First-principles data

CuPrSb₂ (space group P4/nmm, tetragonal); r²SCAN; net moment 0.5 μB/atom; vs experiment: saturation moment per atom = 0.35 μB (layered tetragonal, single crystal, in a saturating field, along c, 3 K, SQUID magnetisation)
Al₂Fe₃Si(101̄0) surface (space group P6₃/mmc, hexagonal), t_film = 4.1 Å; HSE; net moment 1.3 μB/atom
Ir₂UGe₂(100) surface (space group P4/nmm, tetragonal), t_film = 8.3 Å; DFT-LDA (remark: not the ground state); net moment 0.3 μB/atom
PrTeCl (space group P4/nmm, tetragonal); PBEsol+U; net moment 0.7 μB/atom
GdP (space group Fm3̄m, cubic); OFR2; net moment 3.5 μB/atom
In₂CoSc₃ (space group P4/mmm, tetragonal); optB88-vdW (remark: doubtful: a missing or small moment may come from starting with too little spin, or none); net moment 0.1 μB/atom
Cr2Co3Ir3 (space group Fmmm); r2SCAN+rVV10 (remark: doubtful); net moment 0.1 μB/atom
KReClF5 (space group I4mm); GGA-PBEsol; net moment 0.2 μB/atom
AlFe₃Ge, (101̄1) thin film, thickness t ≈ 8 Å (ordered-cell indices), In substitution at the outermost Al sites; GGA-PBEsol; net moment 0.9 μB/atom
Co₂Ti₃(110) surface (space group P4/mmm, tetragonal), t_film = 6.2 Å; r²SCAN (remark: doubtful: two programs disagree under PBEsol); net moment 0.1 μB/atom
CrSb₃S₈ (space group R3̄m, rhombohedral); vdW-DF-C09; net moment 0.1 μB/atom
CmO₂(111) surface (space group Fm3̄m, cubic), t_film = 9.3 Å; HSE; net moment 2.0 μB/atom